Computed values

Task: estimate the DFT (LDA) result for CuAu-ordered GaP0.5As0.5.
Answer: volume 21.1 Å³ per atom

Task: estimate the DFT-r2SCAN result for tetragonal CuPt6Zr in P4/mmm (at 4 GPa).
Answer: volume 15.1 Å³ per atom

Q: What does DFT-r2SCAN give for tetragonal C4Nb4Ta in I4/m?
A: The volume is 12.3 Å³ per atom.

Task: estimate the PET-OMAD-S+D3(BJ) (machine-learned potential) result for monoclinic AsFO in P21 (+1% biaxial strain in the (010) plane).
Answer: volume 15.6 Å³ per atom

Task: estimate the rVV10 result for triclinic C4H6N4O3Se2 in P-1 (at 1 GPa).
Answer: volume 10.7 Å³ per atom

Task: estimate the DFT-r2SCAN result for orthorhombic In2MgO4 in Cmce.
Answer: volume 12.2 Å³ per atom

Task: estimate the PET-OMat-S (machine-learned potential) result for monoclinic Ru2Si4Zr3 in C2/m.
Answer: volume 16.6 Å³ per atom

Q: What does r²SCAN+D3(BJ)-ATM give for triclinic C20H14N2 in P-1?
A: The volume is 9.0 Å³ per atom.
Experiment gives C20H14N2 (P-1) a volume of 9.28 Å³/atom (296 K, diffraction).